First-principles data

BeSnGe2P4 [I-4]; r2SCAN meta-GGA (remark: doubtful: two programs disagree under PBEsol); unit cell dimension c 10.30 Å
AlBN2 [P-4m2], -1.5% strain applied along the [100] axis; r2SCAN meta-GGA; unit cell dimension c 8.238 Å; density ρ 3.443 g/cm^3; ⟨d_NN⟩ 1.704 Å; distance from boron to the closest atom in its first coordination shell 1.627 Å; maximum distance from B to its first-shell neighbors 1.650 Å; average transverse strain 0.220 %
hafnium oxide (HfO2) [P42/nmc], (100) biaxial strain, ε = -1.2%; r2SCAN meta-GGA; unit cell dimension c 5.140 Å; density ρ 10.66 g/cm^3; ⟨d_NN⟩ 2.058 Å; distance from oxygen to the closest atom in its first coordination shell 2.052 Å; maximum distance from O to its first-shell neighbors 2.072 Å; out-of-plane strain normal to (100) 0.974 %; vs expt.: unstrained HfO2 (tetragonal, P42/nmc): density = 10.01 g/cm³ (high-temperature phase)
CaPdAlSi2 [I-4m2], (100) biaxial strain, ε = +3.6%; r2SCAN meta-GGA; unit cell dimension c 10.91 Å; density ρ 4.149 g/cm^3; ⟨d_NN⟩ 2.602 Å; distance from calcium to the closest atom in its first coordination shell 3.137 Å; maximum distance from Ca to its first-shell neighbors 3.475 Å; out-of-plane strain normal to (100) -2.379 %
NiAs-type magnesium telluride [P63/mmc], (11-20) biaxial strain, ε = +3%; r2SCAN meta-GGA; unit cell dimension c 7.071 Å; density ρ 4.607 g/cm^3; ⟨d_NN⟩ 2.989 Å; distance from tellurium to the closest atom in its first coordination shell 2.989 Å; maximum distance from Te to its first-shell neighbors 3.068 Å; out-of-plane strain normal to (11-20) -1.961 %; vs expt.: unstrained MgTe (phase not stated): density = 3.86 g/cm³ (hexagonal)
Li2ZnGeSe4 [I-42m]; r2SCAN meta-GGA (remark: doubtful: two programs disagree under PBEsol); unit cell dimension c 11.90 Å
InCu3O2 [R-3m], at a pressure of 5 GPa; DFT (PBEsol) (remark: doubtful); unit cell dimension c 9.661 Å; distance from oxygen to the closest atom in its first coordination shell 1.826 Å; maximum distance from O to its first-shell neighbors 1.826 Å
BaMnGa2Ge [P4/mmm], (100) biaxial strain, ε = +2.4%; r2SCAN meta-GGA; unit cell dimension c 4.748 Å; density ρ 6.180 g/cm^3; ⟨d_NN⟩ 2.572 Å; distance from barium to the closest atom in its first coordination shell 3.346 Å; maximum distance from Ba to its first-shell neighbors 3.394 Å; out-of-plane strain normal to (100) -0.440 %
Ta2Se [P4/nmm], +1.6% strain applied along the [100] axis; r2SCAN+D3(BJ); unit cell dimension c 9.876 Å; density ρ 12.99 g/cm^3; ⟨d_NN⟩ 2.721 Å; distance from tantalum to the closest atom in its first coordination shell 2.671 Å; maximum distance from Ta to its first-shell neighbors 3.417 Å; average transverse strain -0.510 %; vs expt.: unstrained Ta2Se (P4/nmm): a = 3.375, c = 9.832 Å (diffraction)
Au2AsPO8 [C2], +2.4% strain applied along the [010] axis; r2SCAN meta-GGA; unit cell dimension c 7.771 Å; density ρ 5.848 g/cm^3
NH4At [Imm2], (001) biaxial strain, ε = -2%; r2SCAN meta-GGA (remark: doubtful: two programs disagree under PBEsol); unit cell dimension c 5.268 Å
Zn2OS [I-42d], (100) biaxial strain, ε = -2.4%; r2SCAN meta-GGA; unit cell dimension c 9.684 Å; density ρ 4.946 g/cm^3; ⟨d_NN⟩ 2.068 Å; distance from sulfur to the closest atom in its first coordination shell 2.302 Å; maximum distance from S to its first-shell neighbors 2.311 Å; out-of-plane strain normal to (100) 3.211 %